First-principles data

Crystal & Symmetry & System & Theory & Remark & Result & experimental value \\
\hline
10^20.62 cm⁻³ Ga-doped Ge after growth at 900 °C in 10^−2.5 bar of hydrogen followed by an anneal at 400 °C & - & - & HSE (25% exact exchange in Si, 33% in Ge) defect energies with mass action & - & common logarithm of the number of holes per cubic centimeter 20.62; log₁₀(solubility/cm⁻³) 20.72 & - \\
ZrOSe & P2$_{1}$3 & - & HSE06 hybrid DFT & - & theoretical band-gap energy 2.95 eV & - \\
Ti(SO3)(SO4) & P-3 & - & r2SCAN meta-GGA & - & net magnetization 0.00 Bohr magnetons per atom & - \\
InGa$_{3}$Se$_{4}$ & P3m1 & - & r²SCAN+rVV10 & - & V/N 25.6 Å³ per atom & - \\
rock salt vanadium monohydride(211) surface & Fm-3m & - & r2SCAN meta-GGA & - & WF 3.90 eV & - \\
orthorhombic antiperovskite Ca$_{3}$SiO & Pnma & - & r²SCAN+rVV10 & - & V/N 20.6 Å³ per atom & volume 20.98 Å³/atom (diffraction) \\
SnS:Na ([Na] = 10^19.95 cm⁻³, growth temperature 375 °C, anion share 1) & - & - & VASP (PBEsol with hybrid band edges) & - & common logarithm of the number of holes per cubic centimeter 19.95; acceptor ionization energy 0.00140 eV; log₁₀(solubility/cm⁻³) 19.94; supersaturation expressed as a chemical potential difference 0.00446 eV & - \\
Si: silicon with 3 Si and 1 H added, in charge state +1, structure 04af26 & - & - & our DFT code (PBEsol) & - & energy referenced to the starting point 0.75 eV & - \\
CsLaO$_{2}$ & P6$_{3}$/mmc & - & DD-r²SCANH with spin-orbit coupling & - & bandgap difference (lowest direct − fundamental, DD-r2SCANH) 0.00 eV & - \\
KYTe2 & R-3m & - & r²SCAN+rVV10 & - & density 4.55 g/cm³; energy above the convex hull of competing phases -161 meV/atom; cohesive energy per atom 4.23 eV/atom & - \\
HfTiZnN & Cmcm & (130) surface & r2SCAN meta-GGA & - & surface energy γ 2.06 J/m^2 & - \\
NaNdTi$_{2}$O$_{6}$ & Pmn2$_{1}$ & - & r2SCAN meta-GGA & - & heat of formation -3.29 eV/atom & - \\
Zr$_{2}$Ga$_{2}$SiTe & Cmcm & - & r²SCAN+rVV10 & - & V/N 19.6 Å³ per atom & - \\
BP:Be ([Be] = 10^19 cm⁻³, growth temperature 900 °C, anion share 0) & - & - & our DFT code (r²SCAN) & in holes, at the solubility limit & log10 of the doping limit per cubic centimeter 18.70 & - \\
Tl$_{2}$Cd$_{3}$Cl$_{8}$ & R-3m & - & HSE06 hybrid DFT & - & theoretical band-gap energy 4.61 eV & - \\
YPd$_{4}$Al$_{8}$ & I4/mmm & - & r2SCAN meta-GGA & - & density 5.82 g/cm³; energy above the convex hull of competing phases 38 meV/atom; cohesive energy per atom 4.54 eV/atom; density of states at the Fermi energy 0.25 per eV per atom & - \\
beta-dimolybdenum nitride(100) surface & - & - & r²SCAN+rVV10 & - & WF 4.06 eV & Mo2N (phase not stated): work function 5.33 eV \\
AlGaN of 30% aluminum composition grown at 900 °C and Δμ(N) = −1 eV with 10^19.5 silicon atoms per cm³ & - & - & our DFT code (r²SCAN, Freysoldt) & the most electrons that any dose of the donor gives & log10 of the doping limit per cubic centimeter 19.86 & - \\
BaIn$_{2}$Te$_{4}$(021) surface & Cccm & - & r²SCAN+rVV10 & may be polar & surface energy γ 0.45 J/m^2 & - \\
BaLu$_{2}$NiO$_{5}$ & P4/mbm & - & r2SCAN meta-GGA & - & shear modulus G 87 GPa; E-modulus 222 GPa & - \\
BaTaN$_{2}$ & R-3m & - & DFT (PBE) & - & net magnetization 0.00 Bohr magnetons per atom & - \\
TbRhIn & P-62m & - & r2SCAN meta-GGA & - & V/N 21.1 Å³ per atom & volume 21.02 Å³/atom (diffraction) \\
BaPaRhIr & Pmmn & compare: elements & DFT (PBE) & - & equilibrium volume V$_{0}$ (GGA-PBE) 26.92 Å³ per atom; energy of formation calculated with the PBE functional -0.617 eV/atom & - \\
ThRu2Si2 & I4/mmm & - & r2SCAN meta-GGA & - & density 9.44 g/cm³; cohesive energy per atom 6.57 eV/atom; density of states at the Fermi energy 0.45 per eV per atom & - \\
LiNbO2 & P63/mmc & (0001) surface & r2SCAN meta-GGA & - & surface energy γ 1.14 J/m^2 & - \\
AgBiSbTe4 & R3m & - & r²SCAN+D4 & - & heat of formation -0.08 eV/atom & - \\
Rh–GaP(110) junction with 2 ML of ZnSe inserted at the interface & - & - & our DFT code (LDA) & - & electron SBH 1.76 eV; log10 of the gap-state density at midgap 13.30 per eV and cm²; separation work 1.09 J/m^2; Fermi-level pinning factor S 0.17 & - \\
YInF6 & Pmn21 & (100) surface & HSE06, with the vacuum from r²SCAN+rVV10 & - & HSE06 ionization potential 11.04 eV; electron affinity χ calculated with HSE06 3.91 eV & - \\
PrNiGe & P4/nmm & - & r2SCAN meta-GGA & - & V/N 20.3 Å³ per atom & - \\
NaGaF4 & C2/m & - & r2SCAN meta-GGA & - & net magnetization 0.00 Bohr magnetons per atom & - \\
CsPt$_{2}$P$_{2}$ & I4/mmm & - & r2SCAN meta-GGA & - & density 7.91 g/cm³; energy above the convex hull of competing phases 129 meV/atom; cohesive energy per atom 4.34 eV/atom; density of states at the Fermi energy 0.40 per eV per atom & - \\
CuNiF$_{4}$ & Cmmm & - & r²SCAN, with faces that a learned potential relaxed and DFT didn't & - & E$_{f}$ (5 nm NP, from slabs relaxed by MLIP, not DFT) -1.955 eV/atom & - \\